Calculated properties

| formula | space group | experiment | method | volume [Å³/atom] |
|---|---|---|---|---|
| Ag2Bi2SeS3 | Imm2, No. 44 | - | HSE06 | 23.9 |
| PaRu | Cmcm, No. 63 | - | r2SCAN | 20.6 |
| TaSbO4 | C2/c, No. 15 | TaSbO4 (Pnna): volume 13.37 Å³/atom (diffraction) | r2SCAN+rVV10 | 13.3 |
| Tl3NbMo2S6 | P-62m | - | vdW-DF3-opt2 | 21.4 |
| RbAlTiO4 | Pmm2, No. 25 | - | r2SCAN | 17.1 |
| GaZrS3 | P3m1, No. 156 | - | r2SCAN+rVV10 | 22.5 |
| BaSnI | R-3m, No. 166 | - | r2SCAN+rVV10 | 42.3 |
| Pd5AlI2 | I4/mmm, No. 139 | volume 20.07 Å³/atom (diffraction) | r2SCAN+rVV10 | 20.2 |
| Ti2AlC MAX phase | P6_3/mmc, No. 194 | - | r2SCAN+rVV10 | 13.8 |
| ZnAlSbSe | Pmn2_1, No. 31 | - | HSE06 | 26.2 |
| TiBe2B2 | P-3m1, No. 164 | - | r2SCAN | 9.5 |
| NaPd3N | Pm-3m, No. 221 | - | r2SCAN | 14.4 |
| Ti3N2H | P-3m1, No. 164 | - | r2SCAN | 9.4 |
| TaS | P-6m2 | - | r2SCAN | 15.3 |
| YB2C | P42/mbc | - | r2SCAN+rVV10 | 10.7 |
| WO3 | Cm, No. 8 | WO3 (P21/c): volume 13.24 Å³/atom (diffraction) | r2SCAN+U | 13.9 |